Calculations on the Al3In2P4Sb(0 1 0) surface (Cm) (4.1 Å film) with r²SCAN yield a γ_surf of 0.60 J/m².

Calculations on the IST(1 0 0) surface (Immm) (6.5 Å film) with r2SCAN+SOC yield a work function Φ of 4.37 eV.

Calculations on Cu2Sb-type MnAlGe (P4/nmm) with PBEsol+DMFT yield a max. long-lived d moment (PM state) of 1.797 Bohr magnetons and a largest equal-time local magnetic moment of any d shell of 2.487 Bohr magnetons.

With WC, we obtain for F6PdSr (R-3) a theoretical width of the largest electronic gap close to E_F of 2.111 eV and a theoretical occupied-unoccupied gap of 2.111 eV.

Calculations on a neutral missing Cs atom (7-fold site) in AsCs2Te3 (P2_1/c) (24-atom cell) with HSE yield a theoretical width of the largest electronic gap close to E_F of 1.234 eV and a theoretical occupied-unoccupied gap of 0.000 eV.

With r²SCAN, we obtain for Al4As3GaP2 (I-4m2) a reciprocal of the direction-averaged inverse hole effective mass of 0.279 m0.

Calculations on gallium(III) oxide (Pbcn) with TM (remark: doubtful: it includes the strain energy of another functional's geometry) yield an E_form of -1.93 eV atom⁻¹. Experimentally, Ga2O3 (β, monoclinic, C2/m) has a formation enthalpy of -1089.1 kJ/mol, or -2.2576 eV/atom.

Calculations on CoLa2O12Sr2Te2 (R-3) with LDA+U yield a reciprocal of the direction-averaged inverse hole effective mass of 4.383 m0 and a maximum spin magnetic moment on a single atom of 2.746 Bohr magnetons.

With DFT-LDA, we obtain for ordered ScSn2.5Ge0.5 (Amm2) (remark: doubtful: it includes the strain energy of another functional's geometry) an alloy formation enthalpy from the P63/mmc parent compounds ScGe3 and ScSn3 of 21.03 meV atom⁻¹.

With r²SCAN, we obtain for an In substitutional on Si in diiron silicide (P-3m1) (1 in 12) (remark: doubtful) an average DOS within approximately ±0.4 eV of the Fermi level of 0.546 states/eV per atom, a degree of spin polarisation around E_F of -6.45 %, a total spin magnetic moment of the cell of 36.6 Bohr magnetons and a maximum spin magnetic moment on a single atom of 2.769 Bohr magnetons.

Calculations on the Br2ClRb(0 1 0) surface (Cm) (5.1 Å film) with GGA-PBEsol yield an average nearest-neighbor distance of 2.643 angstrom and a minimum interatomic distance of 2.458 angstrom.

With HSE, we obtain for the gallium-III(1 0 1) surface (9.5 Å film) a theoretical electronic band gap of 0.00 eV. When bulk Ga (Cmce) is measured, the band gap is 0 eV (a metal, no gap).

Calculations on a neutral missing Cu atom (9-fold site) in Cu2YZn (Pnma) (32-atom cell, from the pure elements) with r²SCAN yield a formation energy E_f of 0.69 eV.

Calculations on Ni2Si3 (P6_3/mmc) with vdW-DF2 yield an average DOS within approximately ±0.4 eV of the Fermi level of 0.273 states/eV per atom.

With BEEF-vdW, we obtain for C2FSc4 (R-3m) an average DOS within approximately ±0.2 eV of the Fermi level of 0.641 states/eV per atom.

Calculations on CdNa2STe (P3m1) with r²SCAN yield a cell parameter a of 4.594 angstrom and a lattice constant c of 7.214 angstrom.

Calculations on a neutral Sn-on-Se antisite defect (next to 5 Pb and 1 Sn) in Pb3Se4Sn (P-1) (32-atom cell, from the pure elements) with HSE (remark: doubtful: it includes the strain energy of another functional's geometry) yield a formation energy E_f of 2.74 eV.

Calculations on a Sc substitutional on Zn in zinc aluminate spinel (1 in 8) with MACE-MPA-0 (machine-learned potential) yield an energy of substitution of -3.88 eV.

With HSE, we obtain for the BeBr3Tl(0 0 1) surface (C2/m) (10.8 Å film) a theoretical electronic band gap of 4.71 eV.

With r²SCAN, we obtain for La substituting for Sr in SrAgCu2Sb2 (P-3m1) (1 in 4) an average DOS within approximately ±0.4 eV of the Fermi level of 0.381 states/eV per atom.

With HSE, we obtain for the Ga2GeMgN4(1 0 0) surface (I-42m) (11.4 Å film) a theoretical electronic band gap of 0.97 eV.

With BEEF-vdW, we obtain for an As substitutional on O (site 3 of 3) in La3O3Sn (P-1) (1 in 12) an average DOS within approximately ±0.4 eV of the Fermi level of 0.220 states/eV per atom.

Calculations on Ag4CuMg5 (P4/mmm) with PET-OMat-S (machine-learned potential) yield a compression modulus of 63 GPa.

With PBEsol+DMFT, we obtain for a Co substitutional on Pd in B2 MnPd (Pm-3m) (1 in 16) a max. long-lived d moment (PM state) of 3.907 Bohr magnetons and a largest equal-time local magnetic moment of any d shell of 3.993 Bohr magnetons.

Calculations on Fe substituting for Co (site 1 of 3) in TiRu2IrCo4 (C2/m) (1 in 16) with r²SCAN (remark: doubtful: the cells may be in different spin or electronic states, so their differences needn't come from the stated change) yield an average DOS within approximately ±0.4 eV of the Fermi level of 0.913 states/eV per atom and a total spin magnetic moment of the cell of 30.94 Bohr magnetons.

Calculations on BeMgTe3Zn (P3m1) with r²SCAN yield a theoretical direct band gap of 2.417 eV.

With HSE, we obtain for the CuGeZr(0 0 1) surface (P4/nmm) (13.3 Å film) an average DOS within approximately ±0.2 eV of the Fermi level of 0.324 states/eV per atom.

With HSE, we obtain for a La substitutional on Y (site 2 of 2) in GeMoO8Y2 (I-4) (10% La) a cell parameter a of 5.104 angstrom, a lattice constant c of 11.10 angstrom, an average distance from the dopant site to its 8 nearest neighbors of 2.480 angstrom and a ΔV/V (per-atom volumes) of 1.324 %.

With vdW-DF2, we obtain for the CdPb3SnTe5(0 1 0) surface (Cm) (4.5 Å film) (remark: doubtful: it includes the strain energy of another functional's geometry) a γ_surf of 0.15 J/m².

With GAM, we obtain for the (110) surface of CoPt2 (I4/mmm) (3.8 Å film) a net spin moment of 1.04 Bohr magnetons per atom.

With r²SCAN, we obtain for an As substitutional on Si in Au2Si (Fm-3m) (1 in 16) an average DOS within approximately ±0.4 eV of the Fermi level of 0.359 states/eV per atom.

Calculations on the LaNiPdSb2(1 0 0) surface (P4/nmm) (6.8 Å film) with HSE (remark: doubtful: it includes the strain energy of another functional's geometry) yield a γ_surf of 0.92 J/m².